Simulation summary

[the study of a defect (r²SCAN, against HSE06's band edges, with one trapped carrier's self-interaction removed)] orthorhombic La2TeO6 (P212121, no. 19), calcium on the lanthanum site: peak energy of the acceptor's emission = 2.46 eV, defect's formation energy in mid-gap, under the growth that favours it = 0.31 eV
[HSE06] orthorhombic Li23N8H (Pmn21, no. 31): calculated band gap = 2.5 eV
[r²SCAN+U] trigonal SrNiTeO6 (P312, no. 149): energy of formation = -1.7 eV/atom
[r²SCAN+rVV10] LiBC (P63/mmc): bulk modulus = 160 GPa
[r2SCAN] orthorhombic Ac3SnS2(100) slab (Pmma, no. 51): work function = 2.7 eV
[r²SCANh] rhombohedral TlGe52Bi (R3m, no. 160): density = 5.56 g/cm³, energy above competing phases = 39 meV/atom
[r²SCAN+U] orthorhombic ScCrO3 (Pnma, no. 62): volume = 10 Å³/atom
[r²SCAN+rVV10] trigonal SrLuMgGa2S6F (P312, no. 149): bulk modulus = 56 GPa
[HSE06] tetragonal NdBi2CuO4Cl2 (I-4m2, no. 119) (remark: 4f levels left out): calculated band gap = 1.9 eV
[r²SCAN+rVV10] cubic CdAl6As4Se4 (F-43m, no. 216): volume = 24 Å³/atom
[the study of adsorption in HSE06+D4 (starting from r²SCAN's structures)] triclinic MnGaO3(1-10) slab (P-1, no. 2): adsorption energy of OH by HSE06+D4 = 0.97 eV
[r²SCAN+rVV10] Ba6Sn7S20 (C2/c): net moment = 0.0 μB/atom
[HSE06] monoclinic LaB3O6 (C2/c, no. 15): calculated least direct gap = 7.40 eV
[r2SCAN] tetragonal ScTi15O32 (I-4m2, no. 119): density = 3.83 g/cm³, energy above competing phases = 32 meV/atom, cohesive energy = 6.72 eV/atom, states at Fermi level = 0.27 per eV per atom
[r²SCAN+rVV10] monoclinic VS (P2/c, no. 13): volume = 16 Å³/atom; vs measured: VS (P63/mmc): volume = 14.21 Å³/atom (diffraction)
[r2SCAN] Fe2AlB4 (Immm): density = 5.30 g/cm³, energy above competing phases = 112 meV/atom, cohesive energy = 5.48 eV/atom, states at Fermi level = 0.18 per eV per atom
[r²SCANh] orthorhombic Cd2Zn2PSe2Br (P2221, no. 17): net moment = 0.0 μB/atom
[r2SCAN] Ba5SrMg2Si4O16 (P2), (010) surface: surface energy = 0.9 J/m2
[r2SCAN] hexagonal Th3Ni13B2 (P6/mmm, no. 191): net moment = 0.0 μB/atom
[r2SCAN] trigonal CuCo2PdTe6 (P-31m, no. 162): energy of formation = -0.2 eV/atom
[r²SCAN+rVV10] monoclinic Zn3TeS2 (Cc, no. 9): volume = 22 Å³/atom
[HSE06, as a correction to r²SCAN+rVV10] calcite-type AlBO3 (R-3c), (10-14) surface: ionisation energy by HSE06 = 9.18 eV, electron affinity by HSE06 = 1.22 eV
[r²SCAN+rVV10] trigonal CsTi9Al2Bi3 (P-3m1, no. 164): density = 6.34 g/cm³, energy above competing phases = 11 meV/atom, cohesive energy = 4.34 eV/atom, states at Fermi level = 0.43 per eV per atom
[r2SCAN] trigonal CsLiMg6(BF4)14 (P-3, no. 147): density = 2.06 g/cm³, energy above competing phases = 8 meV/atom, cohesive energy = 5.17 eV/atom